DFT results

Crystal  Space group  experiment  Method  Remark  Theoretical bandgap [eV]
MgGa2GeN4  Pmn21  -  DFT-HSE06  -  3.64
ordered Mg0.5Hg0.25Zn0.25S  #121  -  DFT-HSE06  -  2.80
orthorhombic La2TiO5  -  -  DFT-HSE06  -  5.20
Ag2SnCl6  #148  -  DFT-HSE06  -  3.44
Ti3CrAl2  #65  -  DFT-r2SCAN  -  0.00
cubic antiperovskite Ca3SbN  -  -  DFT-HSE06  -  1.09
Li11TiBi5  #8  -  DFT-HSE06  -  0.50
Sr2CuZn2P3  #194  -  DFT-r2SCAN  -  0.38
BaLaF5  #15  -  TASK  -  8.22
PtO2  P63mc  PtO2 (P-3m1): band gap = 1.8 eV (nanostructure, quoted from Jin et al.)  HSE06+D3  -  3.18
Sb2Te3  #12  Sb2Te3 (rhombohedral, R-3m): band gap = 0.3 eV  DFT-HSE06  -  0.61
Li9NS3  #221  -  HSE06+D3  -  3.49
marcasite-type RuN2  -  -  DFT-r2SCAN  -  0.00
Pb(C3H2O2N3)Br·H2O  #33  -  DFT-HSE06  -  4.42
ordered Mg0.25Cd0.75Se  #215  -  DFT-HSE06  -  1.98
BeB2C2  #59  -  DFT-HSE06  -  1.08
PbFCl-type BaHCl  -  -  DFT-HSE06  -  4.53
GaSiO3  #162  -  DFT-HSE06  -  5.44
Dy2TeS2  #62  -  DFT-HSE06  4f levels left out  1.10
YInSe2  #166  -  DD-RSH-CAM with spin-orbit coupling  -  1.23
Ca3GeN3  #148  -  an optimally tuned hybrid with spin-orbit coupling  -  1.47
Ca2HfN2  #164  -  r2SCAN+rVV10  -  0.00
CaGa10O16  #160  -  DD-r2SCANH with spin-orbit coupling  -  5.03
Cu3NbSe2S2  #35  -  DFT-HSE06  -  2.32
Ca5Ga2As6  Pbam  -  DFT-HSE06  -  0.71
Cu2BeGeSe4  I-42m  -  DFT-HSE06  -  0.83
Sc2CuSe  Pnma  -  DFT-HSE06  -  0.00
Mo2Be  #140  -  DFT-r2SCAN  -  0.00
CuRuO4  #30  -  DFT-HSE06  -  1.14
SrZnSbF  #129  -  DFT-r2SCAN  -  0.17
CaZr(AsO4)2  #119  -  DD-r2SCANH with spin-orbit coupling  -  7.18
AgCuAl2Te4  #82  -  DD-RSH-CAM with spin-orbit coupling  -  2.31